DFT results

Q: What does r2SCAN+rVV10 give for an Au_Mn center in Heusler Co2MnSi (Fm-3m) (1 in 8)?
A: The ΔE_sub is 2.9 eV.

Q: What does HSE06+D3(BJ) give for a sheet of V2BaF12 (P1) (1 layer)?
A: The IP is 11.6 eV.

Q: What does HSE03 give for CdSnO3 (cadmium metastannate) (Pnma)?
A: The calculated minimum direct energy gap is 2.384 eV.
As measured, CdSnO3 (Pnma) has an optical gap of 3.0 eV (at an unstated temperature).

Task: estimate the MS-B86bl result for a V_Ag⁰ center in Al4AgTi5 (P4/mmm) (40-atom cell, from the pure elements) (remark: doubtful: it includes the strain energy of another functional's geometry).
Answer: formation energy 1.7 eV

Task: estimate the PBEsol result for Pt4Co3Fe2 (C2/m).
Answer: ΔEf -0.1 eV atom⁻¹

Q: What does HSE06 give for a Cd_Hg center in ordered Mg0.75Hg0.25Se (Pmn2_1) (1 in 4) (remark: doubtful: it includes the strain energy of another functional's geometry)?
A: The ΔE_sub is -1.0 eV.

Task: estimate the r2SCAN result for a neutral Mn vacancy (site 1 of 3) in Nb6Mn5Ru (Immm) (24-atom cell, from the pure elements).
Answer: formation energy 1.3 eV

Q: What does r2SCAN+SOC give for a neutral Au-on-V antisite in V6IrAu (Pm-3) (32-atom cell, from the pure elements)?
A: The formation energy is 1.0 eV.

Task: estimate the r2SCAN result for In3AgAu2Y2Ca (Imm2).
Answer: ΔEf -0.7 eV atom⁻¹

Task: estimate the PBEsol result for a V_In⁰ center (site 4 of 7) in In7As3Sb4 (Cm) (42-atom cell).
Answer: calculated electronic gap between occupied and empty levels 0.000 eV

Q: What does PET-OMAD-S (machine-learned potential) give for an Al_Ag⁰ center in Al3AgTa2 (P6_3/mmc) (36-atom cell, from the pure elements)?
A: The formation energy is -0.1 eV.

Task: estimate the MACE-MPA-0 (machine-learned potential) result for Sn3In5Cu4 (I-42m).
Answer: atomic volume 22 A^3/atom

Task: estimate the PBEsol result for delta-Al3Pd2 (10-10) (P-3m1) (7.3 Å film).
Answer: γ_surf 2.0 J m-2

Q: What does r2SCAN-L give for a V_Al⁰ center (site 2 of 6) in Al6NiRu3 (Amm2) (30-atom cell) (remark: doubtful: the average over energy may be far from the value at the Fermi level itself, and can even change the other way)?
A: The density of states within about 0.4 eV of the Fermi energy is 0.370 states/eV per atom.

Task: estimate the HSE06 result for Cl substituting for Ru in RuAl2 (Fddd) (1 in 8) (remark: doubtful).
Answer: net spin magnetic moment per cell 0.250 μB and largest single-site spin moment (m_max) 0.043 μB

Task: estimate the SevenNet-0 (machine-learned potential) result for the (010) surface of Mg4La2PtPd (Amm2) (4.3 Å film).
Answer: γ_surf 0.7 J m-2